| Compound | Symmetry | Method | Modulus of elasticity in shear [GPa] | Young's modulus [GPa] | experiment |
|---|---|---|---|---|---|
| tetragonal Nb3Au2 | #139 | r²SCAN | 61 | 166 | - |
| Fe5Ga2B2 | Cmce | r²SCAN | 43 | 118 | - |
| cubic Mg4Rh7P6 | #229 | r²SCAN | 83 | 213 | - |
| C54 titanium digermanide | - | r²SCAN | 92 | 221 | - |
| Nb5Pd4As4 | I4/m | r²SCAN | 61 | 164 | - |
| spinel magnesium thiochromite | - | r²SCAN | 36 | 95 | - |
| Fe2Ni7 | P-31m | r²SCAN | 90 | 236 | - |
| β-zinc molybdate | - | r²SCAN | 38 | 104 | - |
| monoclinic Nb2Se2S | #11 | r²SCAN | 43 | 108 | - |
| Ni6AlGe | Fm-3m | r²SCAN | 101 | 261 | - |
| rhombohedral Ti2NbMo2 | #166 | r²SCAN | 57 | 156 | - |
| La2Zr2O7 | Fd-3m | r²SCAN | 89 | 228 | shear modulus = 94.2 GPa (pyrochlore, ceramic, 298 K, fully dense value, ultrasonic pulse-echo), Young's modulus = 236.2 GPa (polycrystal, 95.5% dense, pulse-echo) |